Simulation summary

| formula | space group | case | method | V/N [Å³/atom] | measured |
|---|---|---|---|---|---|
| ordered Zr₀.₅Ti₀.₅Se₂ | #10 | uniaxial strain ε = -3% along [010] | r2SCAN+D3(BJ) | 23.3 | unstrained Zr0.5Ti0.5Se2 (P2/m): volume = 23.13 Å³/atom (diffraction) |
| PbMgSe₂ | #123 | - | DFT (r2SCAN) | 25.6 | - |
| Bi3Se3O | P63/m | - | SevenNet-0 (machine-learned potential) | 28.6 | - |
| Sr2CaNP | Imma | - | DFT (PBEsol) | 23.4 | - |
| Fe₅Co₂Pt | #160 | under biaxial strain of +1.5% in the (0001) plane | hybrid DFT (HSE06) | 13.0 | - |
| WZr₂S₂Se₄ | #156 | - | r2SCAN+D3(BJ) | 23.3 | - |
| ZnNbVO₆ | #8 | - | PET-OMat-S (machine-learned potential) | 12.3 | - |
| PbSnZnTe₃ | #44 | - | DFT (PBEsol) | 28.8 | - |